1. AmI3 in P63/m: v2-sregTM (remark: doubtful) density of electronic states g(E) within roughly 0.4 eV on either side of the Fermi level 1.460 states/eV per atom, DOS spin polarization near EF 95.24 %
2. Cr2Rh in Fd-3m: WC density of electronic states g(E) within roughly 0.4 eV on either side of the Fermi level 0.892 states/eV per atom
3. rhombohedral VSe2 in No. 160: r²SCAN+D3(BJ) mean atomic volume 20.3 A^3/atom
4. hexagonal IrGe in No. 194: WC density of electronic states g(E) within roughly 0.4 eV on either side of the Fermi level 0.361 states/eV per atom, highest phonon frequency at q = 0 for the cell used in the calculation 218.6 cm-1
5. CsKTlGaPb2 in Pm, 2 + 2 superlattice: r²SCAN computed band gap Eg 0.00 eV
6. AgAuGa2S4 in I-4, 1 + 1 superlattice: GGA-PBEsol mean atomic volume 21.2 A^3/atom
7. rhombohedral RbCN in No. 160: r²SCAN mean atomic volume 21.7 A^3/atom
8. tetragonal Ti4V in No. 87: PET-MAD-S 1.6 (machine-learned potential) (remark: doubtful: it relaxed to a cell whose proportions differ from the given one's by over 8%) mean atomic volume 16.5 A^3/atom
9. tetragonal ZrPdPtGe2 in No. 119: PET-OMAD-S (machine-learned potential) bulk modulus K 156 GPa
10. RuO2 in P42/mnm: SCAN+rVV10 formation energy -1.29 eV atom⁻¹; vs experiment: formation enthalpy = -305 kJ/mol
11. orthorhombic Sr2FeCuO4 in No. 38, SL with (m, n) = (1, 1): SCAN+rVV10 density of electronic states g(E) within roughly 0.4 eV on either side of the Fermi level 0.129 states/eV per atom, DOS spin polarization near EF 0.78 %, largest atomic spin magnetic moment 3.320 Bohr magnetons
12. monoclinic ordered In0.5Ga0.5P0.5As0.25Sb0.25 in No. 5, SL with (m, n) = (1, 1): r²SCAN mean atomic volume 25.6 A^3/atom
13. tetragonal TaVIr2 in No. 123, SL with (m, n) = (4, 4): r²SCAN mean atomic volume 14.8 A^3/atom
14. tetragonal Ti2Co4CuRh in No. 123, SL with (m, n) = (1, 1): GGA-PBEsol mean atomic volume 11.6 A^3/atom
15. YBiO3 in P-3m1, 2 + 2 superlattice: r²SCAN mean atomic volume 14.5 A^3/atom
16. beta-NiMn: GGA-PBEsol density 7.994 g/cm³, average nearest-neighbor distance 2.484 Å, cell length a 2.869 Å, mean separation ⟨d⟩ between manganese and its 12 closest neighbors 2.612 Å; vs experiment: a = 2.97 Å (β, cubic, powder, precipitate isolated from aged Fe-Ni-Mn martensite, X-ray diffraction)
17. hexagonal BaSi2 in No. 191: RPA@r²SCAN formation energy -0.34 eV atom⁻¹; vs experiment: BaSi2 (Pnma): formation enthalpy = -140 kJ/mol (powder, Knudsen effusion vapour pressures)
18. BaMgO4 in C2: MACE-MPA-0 (machine-learned potential) G_Hill 29.77 GPa, VRH Young's modulus 79.70 GPa, highest phonon frequency at q = 0 for the cell used in the calculation 842.9 cm-1, isotropic Poisson ratio (VRH) 0.339, longitudinal sound velocity vl (polycrystalline) 5.261 km/s, S-wave velocity of the polycrystalline material 2.599 km/s
19. hexagonal ordered Hf0.5Zr0.5N in No. 194: HSE (remark: doubtful: it includes the strain energy of another functional's geometry) formation energy -1.96 eV atom⁻¹
20. trigonal Hg5ZnS2Te4 in No. 156: r²SCAN formation energy -0.24 eV atom⁻¹
21. rhombohedral ordered Mo0.5W0.5B2 in No. 166, SL with (m, n) = (2, 2): r²SCAN mean atomic volume 9.1 A^3/atom
22. tetragonal BaCa2Mg in No. 99: PBEsol+D3 density of electronic states g(E) within roughly 0.4 eV on either side of the Fermi level 1.153 states/eV per atom
23. orthorhombic ordered BaTa0.5Nb0.5O3 in No. 51, SL with (m, n) = (2, 2): MACE-MPA-0 (machine-learned potential) formation energy -2.96 eV atom⁻¹
24. orthorhombic Nb2V2CrMoAl2 in No. 31, SL with (m, n) = (2, 2): r²SCAN mean atomic volume 14.9 A^3/atom
25. orthorhombic CdTiAlGa in No. 47, SL with (m, n) = (1, 1): r²SCAN mean atomic volume 16.7 A^3/atom
26. B1 CaO: GGA-PBEsol computed band gap Eg 3.53 eV; vs experiment: band gap = 7.0 eV
27. orthorhombic Mn2Cu5Ni5 in No. 26, SL with (m, n) = (2, 2): HISS computed band gap Eg 0.00 eV
28. Mg2Ga2S5, nanosheet, parallel-stacked bilayer, S on top of Ga: DFT-LDA computed direct band gap 1.228 eV
29. trigonal ordered Ti2Al0.5Ga0.5O in No. 164, SL with (m, n) = (2, 2): DFT-LDA density of electronic states g(E) within roughly 0.4 eV on either side of the Fermi level 0.621 states/eV per atom
30. tetragonal TaVSi4 in No. 129, SL with (m, n) = (2, 2): PBEsol+DMFT maximum long-time d-shell magnetic moment in the paramagnetic phase 0.157 Bohr magnetons, largest instantaneous d-shell magnetic moment 1.839 Bohr magnetons, quasiparticle mass renormalisation 1.113
31. tetragonal Cd4CoCu3 in No. 123: DFT-LDA stiffness matrix element C13 129.4 GPa, stiffness matrix element C33 136.5 GPa, stiffness matrix element C44 82.89 GPa, highest phonon frequency at q = 0 for the cell used in the calculation 209.4 cm-1, largest atomic spin magnetic moment 0.547 Bohr magnetons, magnetocrystalline anisotropy per atom (positive favours an easy axis over an easy plane) 0.013 meV atom⁻¹
32. CVMo in P-3m1, 2 + 2 superlattice: r²SCAN mean atomic volume 11.7 A^3/atom